First-principles data

crystal  space group  case  experiment  method  remark  result
AlAgSe2  P3m1  uniaxially strained by -1.5% along [1-100]  unstrained AlAgSe2 (I-42d): volume = 23.83 Å³/atom (diffraction)  revTPSS  -  volume 21.0 Å³/atom
CaZrGeO5  C2/c  +1.6% biaxial strain in the (001) plane  -  CHGNet 0.3.0 (machine-learned potential)  -  energy relative to the unstrained cell 3.302 meV/atom; mean in-plane stress, positive in tension 2.336 GPa
Au2Ta  P63/mmc  -  -  HISS+SOC  -  volume 17.3 Å³/atom
PdBaH2  R-3m  -  -  PBEsol  -  volume 19.1 Å³/atom
Co4CdInGe4  C2/m  -  -  PET-OMat-S (machine-learned potential)  -  shear modulus (Hill average) 31.93 GPa; Young's modulus (Hill average) 87.64 GPa; highest zone-centre vibration of the computed cell 305.7 cm⁻¹; Poisson's ratio (Hill average) 0.373; longitudinal speed of sound in a polycrystal 4.412 km/s; transverse speed of sound in a polycrystal 1.988 km/s
Sr3PbO4  Amm2  -  -  rVV10  doubtful: the cell and its end members may not have kept one structure  energy of mixing from PbO and SrO in the Pbcm structure -5.694 meV/atom
PoAlGaSe4  I-4  -  -  r2SCAN  -  lowest optical phonon at the zone centre (negative if imaginary) 79.43 cm⁻¹; mean electronic relative permittivity 7.638; long-wavelength refractive index (mean over directions) 2.764; birefringence (extraordinary less ordinary index) -0.459
SnHf2Sb3  P-4m2  -  -  MACE-MPA-0 (machine-learned potential)  -  volume 23.5 Å³/atom